Calculated properties

| Formula | Symmetry | Case | Functional | Remark | Result | observed |
|---|---|---|---|---|---|---|
| barium gold gallium oxide Ba2AuGaO4 | P4/mmm, tetragonal | - | SevenNet-0 (machine-learned potential) | without LO-TO splitting | highest phonon wavenumber at q = 0 (without LO–TO splitting) 358 cm-1 | - |
| barium titanium oxide BaTiO3 | Amm2, orthorhombic | -2.4% biaxial strain in the (001) plane | HSE06 | - | computed minimum direct energy gap 3.689 eV | unstrained BaTiO3 (tetragonal, P4mm): smallest direct gap 3.05 eV (single crystal, 298 K, from k^2 extrapolation, optical absorption edge) |
| ReMoS2Te2 | P3m1 | -2% biaxial strain in the (0001) plane | PBE+D3(BJ) | - | strain perpendicular to the (0001) plane 1.352 % | - |
| CaSrHfTiO6 | Pmm2 | - | SevenNet-l3i5 (machine-learned potential) | - | ΔEf -3.22 eV/atom | - |
| lithium iridium rhenium oxide Li2IrReO6 | R3, rhombohedral | - | PBEsol | - | unit cell dimension a 5.063 angstrom; unit-cell edge length c 13.32 angstrom; density ρ 8.229 g/cm³; average nearest-neighbour interatomic distance 1.920 angstrom; minimum first-shell coordination distance d_min of Li 1.935 angstrom; maximum first-shell Li–neighbour separation r_max 1.943 angstrom | - |
| vanadium manganese boride VMnB4 | Pmmm, orthorhombic | -1.2% biaxial strain in the (100) plane | MACE-MPA-0 (machine-learned potential) | - | volume 7.5 Å^3/atom | - |
| cristobalite-type BAsO4 | - | -1.5% biaxial strain in the (001) plane | PBEsol | - | strain energy 1.208 meV per atom; average in-plane stress (tensile positive) -0.952 GPa | - |
| potassium bismuth titanium selenide KBiTi2Se6 | P4/mmm, tetragonal | - | MACE-MPA-0 (machine-learned potential) | - | ΔEf -0.75 eV/atom | - |
| SrH4O3 | Pmc2_1, orthorhombic | -0.8% biaxial strain in the (100) plane | PBE+D3(BJ) | - | volume 9.2 Å^3/atom | - |
| orthorhombic NiGe | Pnma | at 6 GPa | PBE | - | maximum first-shell Ni–neighbour separation r_max 2.765 angstrom; volume change -4.006 % | - |
| cementite (Fe3C) | Pnma | +2% uniaxial strain along [001] | SevenNet-0 (machine-learned potential) | - | strain energy 1.946 meV per atom; uniaxial stress (+ tensile, − compressive) 3.319 GPa | - |
| PbZnSSe | Pmm2, orthorhombic | - | PBEsol | - | volume 24.9 Å^3/atom | - |
| orthorhombic FeB4 | - | -1.6% biaxial strain in the (100) plane | PBEsol | - | electronic density of states near the Fermi level (within about 0.2 eV) 0.334 states/eV per atom; strain energy 7.604 meV per atom; average in-plane stress (tensile positive) -10.68 GPa | - |
| barium nickel germanide Ba2Ni5Ge4 | C2/m, monoclinic | +0.8% biaxial strain in the (010) plane | r²SCAN | - | electronic density of states near the Fermi level (within about 0.4 eV) 0.561 states/eV per atom; strain energy 1.125 meV per atom; average in-plane stress (tensile positive) 1.214 GPa | - |
| CuAu-type In0.5Ga0.5P | - | - | revTPSS | - | computed minimum direct energy gap 1.007 eV | In0.5Ga0.5P (alloy, F-43m): band gap 1.9 eV (295 K) |
| Ge3As4 | P-43m, cubic | - | PBE | - | Hill-averaged shear modulus GH 27.87 GPa; VRH Young's modulus 69.81 GPa; c11 76.28 GPa; c12 32.40 GPa; c44 32.71 GPa | - |
| hafnium tantalum silicide HfTa3Si4 | Pmma, orthorhombic | at 1.5 GPa | PW91 | - | electronic density of states near the Fermi level (within about 0.4 eV) 0.390 states/eV per atom | - |
| InTe-II | - | -2% uniaxial strain along [001] | PW91 | - | electronic density of states near the Fermi level (within about 0.2 eV) 0.500 states/eV per atom; average band velocity magnitude at EF 9.085 10⁵ m/s | - |
| HfMoZr2S8 | C2/m | - | MACE-MPA-0 (machine-learned potential) | - | volume 22.3 Å^3/atom | - |
| Ga6TeSe2S3 | - | two-dimensional (2D) nanosheet, +1.6% uniaxial strain along a shortest lattice vector, other dimensions held | HSE06@PBE | - | computed VBM–CBM gap 2.50 eV | - |
| TiSiC2 | P3m1, trigonal | - | PBEsol | - | unit cell dimension a 3.241 angstrom; unit-cell edge length c 5.056 angstrom; density ρ 3.609 g/cm³; average nearest-neighbour interatomic distance 1.913 angstrom | - |
| InGaAsSb | R3m, rhombohedral | +1.5% biaxial strain in the (0001) plane | PET-OMat-S (machine-learned potential) | - | strain energy 4.362 meV per atom; average in-plane stress (tensile positive) 1.517 GPa | - |
| lead zirconium titanium oxide Pb3ZrTi2O9 | P4mm, tetragonal | - | LDA+U | - | volume 12.7 Å^3/atom | - |
| ordered NiGe0.5Si0.5 | Pmm2, orthorhombic | +2.4% uniaxial strain along [100] | PBE | - | unit cell dimension a 3.116 angstrom; unit-cell edge length b 3.363 angstrom; unit-cell edge length c 4.803 angstrom; density ρ 7.194 g/cm³; average nearest-neighbour interatomic distance 2.368 angstrom; minimum first-shell coordination distance d_min of Si 2.337 angstrom | - |